Task: estimate the r2SCAN meta-GGA result for Hf$_{4}$Zn$_{2}$Ga$_{5}$ (space group P2/m, No. 10).
Answer: mean first-shell distance at the Ga site 2.882 angstrom

Q: What does DFT-LDA give for Pb$_{2}$IrBiO$_{6}$ (space group R-3, No. 148)?
A: The density of states N(E) averaged over approximately E$_{F}$ ± 0.2 eV is 0.506 states/eV per atom.

As measured, unstrained Fe2B (tetragonal CuAl2-type, I4/mcm) has an ordered moment of 1.9 μB (for Fe). As measured, unstrained Fe2B (tetragonal, I4/mcm) has a magnetic anisotropy constant of -0.43 MJ/m³ (293 K).
Q: What does GGA-PBEsol give for Fe$_{2}$B (space group I4/mcm, No. 140) (biaxially strained by +2.4% in the (001) plane, cell otherwise fixed)?
A: The density of states N(E) averaged over approximately E$_{F}$ ± 0.2 eV is 0.809 states/eV per atom, the spin polarisation of the electronic states near the Fermi level is -15.62 %, the max. atomic spin moment m$_{s}$ is 1.853 μ_B, the magnetocrystalline anisotropy energy (positive for an easy axis) is -0.012 meV/atom, the magnetocrystalline anisotropy constant K (K > 0 for an easy axis) is -0.217 MJ/m³ and the orbital magnetic moment μ$_{L}$ of the most magnetic species is 0.045 μ_B.

Task: estimate the AM05 result for BeCu2SiTe4 (space group I-42m) (remark: doubtful: the gap is so narrow that the bands may be crossed or inverted).
Answer: calculated VBM–CBM gap 0.08 eV